DFT results

Rb2ThAu2Te4 (space group C2/m) | r2SCAN | cell volume per atom 36.6 Å^3/atom
Mn2CoPt9 (space group P-3m1) | HSE06 (remark: not the ground state) | cell volume per atom 14.9 Å^3/atom
MgSc2Ru (space group P4/mmm) | LDA | cell volume per atom 19.0 Å^3/atom
ScAl2Si (space group I-4m2) | PBEsol | cell volume per atom 16.2 Å^3/atom
Y3LuCo4 (space group Cm) | r2SCAN | cell volume per atom 19.7 Å^3/atom
Ba2ZrTaO6 (space group Fm-3m) | rMS-RPBEl | cell volume per atom 14.5 Å^3/atom
Ti2WMoS2Se6 (space group Pmm2), +1% biaxial strain in the (010) plane | rVV10 | cell volume per atom 21.5 Å^3/atom
Na3VS2Se2 (space group Cmm2) | r2SCAN+D3(BJ) | cell volume per atom 40.0 Å^3/atom
Y3CoAl3Sn2 (space group P-62m) | r2SCAN | cell volume per atom 21.3 Å^3/atom
Ga2Al3P3As2 (space group Imm2), at 3 gigapascals | PBEsol | cell volume per atom 20.5 Å^3/atom
CaMg5Se6 (space group Cm) | PBEsol | cell volume per atom 27.4 Å^3/atom
InSb (indium(III) antimonide) | SCAN+rVV10 | cell volume per atom 34.5 Å^3/atom [experiment: volume = 33.98 Å³/atom (diffraction)]
NiO (nickel(II) oxide) (space group P4_2/mmc) | r2SCAN | cell volume per atom 9.7 Å^3/atom [experiment: NiO (Fm-3m): volume = 9.12 Å³/atom (diffraction)]
CuAl3 (space group P2_1/m) | OFR2 | cell volume per atom 14.5 Å^3/atom
fct iron platinum | HSE06 | cell volume per atom 14.2 Å^3/atom [experiment: volume = 13.80 Å³/atom (diffraction)]
ordered Hf0.5Zr0.5S2 (space group P2/m), under biaxial strain of -2.4% in the (001) plane | rev-vdW-DF2 | cell volume per atom 21.4 Å^3/atom
KO4Cl (space group I-42m) | OFR2 | cell volume per atom 16.4 Å^3/atom [experiment: KO4Cl (Pnma): volume = 14.80 Å³/atom (120 K, diffraction)]
Cd6S2TeSe3 (space group Cm) | PET-MAD-S 1.6 (machine-learned potential) | cell volume per atom 28.6 Å^3/atom
MnTiF6 (manganese(II) hexafluorotitanate) (space group Fm-3m), -1% [111] uniaxial strain | HSE06 | cell volume per atom 15.7 Å^3/atom
RhPdCu6 (space group P4/mmm) | GAM | cell volume per atom 13.3 Å^3/atom
Ti2V3Fe (space group R-3m) | MS1 | cell volume per atom 14.1 Å^3/atom
CdRuNiPb (space group F-43m) | r2SCAN-L | cell volume per atom 16.9 Å^3/atom
BiSbTe3 (space group P2/m), at 1.5 gigapascals | SCAN+rVV10 | cell volume per atom 31.9 Å^3/atom
HfS2 (hafnium disulphide) (space group R-3m), +1% [0001] uniaxial strain | r2SCAN+D3(BJ) | cell volume per atom 22.9 Å^3/atom
c-boron phosphide, +2% [110] uniaxial strain | optPBE-vdW | cell volume per atom 12.1 Å^3/atom [experiment: unstrained BP (F-43m): volume = 11.77 Å³/atom (diffraction)]
Si11C (space group P3m1) | r2SCAN | cell volume per atom 18.5 Å^3/atom
YRh2Ga2 (space group Fmmm) | vdW-DF2 | cell volume per atom 19.4 Å^3/atom
NaAgLiSb (space group P6_3mc), under biaxial strain of +1% in the (0001) plane | PET-OMat-S (machine-learned potential) | cell volume per atom 22.8 Å^3/atom
NaBiHf2O6 (space group Imm2) | r2SCAN | cell volume per atom 13.2 Å^3/atom
Pd2B (space group P6_3/mmc) | PBEsol | cell volume per atom 12.1 Å^3/atom [experiment: Pd2B (Pnnm): volume = 12.47 Å³/atom (diffraction)]
Ca2HfZrP4 (space group P2/m) | HISS | cell volume per atom 21.1 Å^3/atom
Ba2V3O9 (space group P2_1), under biaxial strain of +0.5% in the (001) plane | PBEsol | cell volume per atom 14.8 Å^3/atom [experiment: unstrained Ba2V3O9 (P21): volume = 14.70 Å³/atom (diffraction)]